Calculated properties

At the HSE06 hybrid DFT level, K₂GaBSe₄ [Ama2] shows a calculated smallest direct gap of 1.682 eV.
According to HSE06@PBE, MgS₂ [Pa-3] has a calculated smallest direct gap of 3.732 eV.
According to HSE06+D3, InGaAlTe3 [Cm] (+1.6% biaxial strain in the (001) plane) has a calculated smallest direct gap of 1.862 eV, a strain energy per atom of 2.221 meV/atom and an avg. in-plane stress (+ = tension) of 0.713 GPa.
At the HSE06+D3(BJ) level, alpha-N [Pa-3] (+1.5% shear strain between [001] and [110]) shows a calculated smallest direct gap of 9.451 eV. Experiment gives N2 (Pa-3) an optical gap of 8.5 eV (film, 6 K, VUV absorption).
At the r2SCAN meta-GGA level, LuAlB₂O₆ [R-3] ((0001) biaxial strain, ε = +2.4%) shows a calculated smallest direct gap of 6.389 eV.
According to evGW0@r²SCAN, InAl5As5Sb [Cm] (on the lattice of InAl5P5Sb) has a calculated smallest direct gap of 1.801 eV.
According to r2SCAN meta-GGA, Hg₂Zn₂SSe₃ [R3m] (remark: doubtful: the gap is so narrow that the bands may be crossed or inverted) has a calculated smallest direct gap of 0.075 eV.
According to HLE17, Ga₂STe₂ [Imm2] ((100) biaxial strain, ε = -0.75%) has a calculated smallest direct gap of 1.829 eV.
At the HSE06 hybrid DFT level, Mg₂BeCd₃Se₆ [P3m1] shows a calculated smallest direct gap of 2.007 eV and a hole eff. mass (directional harmonic avg.) of 0.430 mₑ.
At the HSE06+D3(BJ) level, ZrSn4S4Se6 [P3m1] shows a calculated smallest direct gap of 1.596 eV and a median optical transition energy E_med of 5.373 eV.
According to HSE06 hybrid DFT, Pb₂CdO₂I₂ [C2/m] has a calculated smallest direct gap of 3.244 eV.
According to HSE12s, Ag2GeSiTe4 [Fmm2] (+2% uniaxial strain along [001]) has a calculated smallest direct gap of 0.647 eV.